## zinc-blende AlAs (F-43m)
PBEsol results
theoretical band gap: 1.3 eV
experiment: band gap 2.17 eV (298 K)

## MgAg2SiS4 (Aem2)
PBEsol results
V/N: 21 Å³ per atom

## InBr (Cmcm), +1% uniaxial strain along [100]
GW (G0W0@PBE) results
theoretical band gap: 1.8 eV
experiment: unstrained InBr (Cmcm): band gap 2.13 eV (single crystal, 2 K, wavelength-modulated absorption)

## Sn2S3Se (Cm, #8), Cm order with 33% unlike pairs
PBE+D3(BJ) results
heat of formation: -0.5 eV atom⁻¹

## TiMoIr3Co3 (P-4m2, #115), +1% biaxial strain in the (001) plane
PBEsol results
lattice constant a: 3.749 Å
c-axis lattice parameter: 7.337 Å
mass per unit volume: 14.45 g/cc
average nearest-neighbour interatomic distance: 2.598 Å
minimum first-shell distance around Ir: 2.583 Å
longest Ir–neighbour distance in the first coordination sphere: 2.663 Å

## CuIn2GeO6 (P-6m2, #187), +3% biaxial strain in the (11-20) plane
LDA results
lattice constant a: 3.442 Å
c-axis lattice parameter: 11.73 Å
mass per unit volume: 6.601 g/cc
average nearest-neighbour interatomic distance: 1.943 Å
minimum first-shell distance around In: 2.097 Å
longest In–neighbour distance in the first coordination sphere: 2.466 Å

## EuNdCuS3 (Pnma, #62)
PBE+U results
V/N: 22 Å³ per atom

## GeTi3O8 (P-4m2, #115), on the lattice of HfTi3O8
PBEsol results
average nearest-neighbour interatomic distance: 1.953 Å
mean distance between the germanium site and the 6 closest atoms: 1.944 Å